Calculated properties

## rock-salt NaBr (space group Fm-3m), pressurized to 3 GPa
LDA+SOC results
theoretical band-gap energy: 4.0 eV
lab value: NaBr (rock-salt, Fm-3m) at ambient pressure: band gap = 7.5 eV (approximate)

## NbSSe, sheet, -1.5% biaxial strain in its plane
PBEsol results
remark: doubtful
work function Φ: 5.6 eV

## monoclinic Sn4SSeTe2 (space group Pm), biaxial ε_∥ = +1.6%, (001) plane
GW (G₀W₀@PBE) results
theoretical minimum direct energy gap: 1.185 eV

## cubic Li2AgSb (space group Fm-3m)
RPBE results
V/N: 19 A^3/atom
lab value: Li2AgSb (F-43m): volume = 17.83 Å³/atom (diffraction)

## rock-salt BaTe
rSCAN results
theoretical minimum direct energy gap: 2.187 eV

## tetragonal MnCuZn2 (space group P4/mmm)
LDA results
total magnetic moment per atom: 0.6 μB per atom

## trigonal B3AlN2Sb2 (space group P3m1)
rSCAN results
theoretical band-gap energy: 0.0 eV

## SnZn3Se4 (space group P4/mmm)
PBE results
V/N: 22 A^3/atom

## monoclinic Pb4Sn3Te7 (space group C2/m), uniaxial strain ε = +3% along [100]
HSE06@PBE results
remark: doubtful: the step to a band edge, which was taken from another method's bands, may not hold here
theoretical minimum direct energy gap: 0.614 eV

## YNbO4 (space group P2/c)
MACE-MPA-0 (machine-learned potential) results
minimum optical phonon frequency ω_min at the Γ point (imaginary modes negative): 128.5 cm⁻¹

## tetragonal TaNbO5 (space group I4mm)
SevenNet-l3i5+D3(BJ) (machine-learned potential) results
V/N: 19 A^3/atom

## rhombohedral CdHgSTe (space group R3m), pressurized to 0.5 GPa
MACE-MPA-0 (machine-learned potential) results
minimum optical phonon frequency ω_min at the Γ point (imaginary modes negative): 22.42 cm⁻¹

## Pt2SSe3, two-dimensional structure, -1% equibiaxial in-plane strain
PBEsol results
theoretical band-gap energy: 1.4 eV

## ZnSiO3 (space group Ibam), started as Ibam
r2SCAN results
remark: doubtful: it includes the strain energy of another functional's geometry
formation energy: -2.5 eV/atom
lab value: ZnSiO3 (phase not stated): formation enthalpy = -1232 kJ/mol (298 K)

## WC-type NbN, biaxial ε_∥ = +0.75%, (0001) plane
rev-vdW-DF2 results
DOS near E_F (about ±0.2 eV): 0.120 states/eV per atom
E(ε) − E(0): 2.729 meV atom⁻¹
direction-averaged in-plane stress σ_ip (positive for tension): 5.292 GPa

## Rb2AgInF6 (space group Fm-3m)
LDA (VWN) results
theoretical minimum direct energy gap: 1.486 eV

## Al4PAsSb2 (space group P3m1)
PBE results
electron band mass: 0.21 m0

## trigonal GaAlAs2 (space group P3m1), P3m1-ordered, unlike-pair fraction 50%
PBEsol results
V/N: 23 A^3/atom

## cubic BaZrO3 (space group Pm-3m), +1.2% uniaxial strain along [111]
PET-MAD-S 1.6 (machine-learned potential) results
V/N: 15 A^3/atom
lab value: unstrained BaZrO3 (Pm-3m): volume = 14.73 Å³/atom (diffraction)

## GaAlN2 (space group P3m1), +2% biaxial strain in the (0001) plane
PET-MAD-S 1.6 (machine-learned potential) results
V/N: 11 A^3/atom

## Mg2TiGeO6 (space group R3)
RPBE results
theoretical band-gap energy: 3.4 eV

## tetragonal Ba2TiTaO6 (space group P4/mmm)
WC results
DOS near E_F (about ±0.2 eV): 0.215 states/eV per atom

## Mn3NiZn4 (space group Cmmm)
WC results
DOS near E_F (about ±0.2 eV): 0.701 states/eV per atom
spin polarisation of the electronic states near the Fermi level: -48.42 %
largest on-site spin moment: 3.090 Bohr magnetons

## A15 Zr3Au
PET-OMat-S (machine-learned potential) results
V/N: 21 A^3/atom
lab value: volume = 20.64 Å³/atom (diffraction)

## rhombohedral HfGeSi4N8 (space group R3m), under biaxial strain of -3% in the (10-10) plane, other dimensions fixed
GFN1-xTB (tight binding) results
m_h* (harmonic average over directions): 1.109 m0
E(ε) − E(0): 29.99 meV atom⁻¹
direction-averaged in-plane stress σ_ip (positive for tension): -17.89 GPa

## monoclinic Hf3ZrS8 (space group C2/m), biaxial ε_∥ = +3%, (100) plane
PBE+D3(BJ) results
remark: doubtful
E(ε) − E(0): 18.82 meV atom⁻¹

## rhombohedral Sn3Si4Ge7 (space group R3m), biaxial ε_∥ = +1.5%, (0001) plane
CHGNet 0.3.0 (machine-learned potential) results
remark: doubtful: it relaxed to a cell whose proportions differ from the given one's by over 8%
E(ε) − E(0): 1.789 meV atom⁻¹
direction-averaged in-plane stress σ_ip (positive for tension): 0.730 GPa

## trigonal HfNbN2 (space group P3m1)
PBE results
remark: doubtful
mean distance d_avg of the 4 nearest atoms from the Hf site: 2.102 Å

## cubic Li2GaInI6 (space group Fm-3m)
PET-OMat-S (machine-learned potential) results
remark: without LO-TO splitting
top zone-centre optical mode: 125 cm⁻¹

## monoclinic Pb2GeSi5 (space group Cm), uniaxial strain ε = -1% along [010]
PET-OMAD-S (machine-learned potential) results
V/N: 24 A^3/atom

## spinel CdCr2S4 (space group Fd-3m), +0.5% biaxial strain in the (001) plane
r2SCAN results
largest on-site spin moment: 2.808 Bohr magnetons
E(ε) − E(0): 0.306 meV atom⁻¹
direction-averaged in-plane stress σ_ip (positive for tension): 0.501 GPa
lab value: unstrained CdCr2S4 (normal cubic spinel, Fd-3m): ordered moment = 3 μB (single crystal, for Cr, 2 K, SQUID magnetometry)

## monoclinic HfPtS2Se2 (space group Pm)
SevenNet-0+D3(BJ) (machine-learned potential) results
minimum optical phonon frequency ω_min at the Γ point (imaginary modes negative): 39.67 cm⁻¹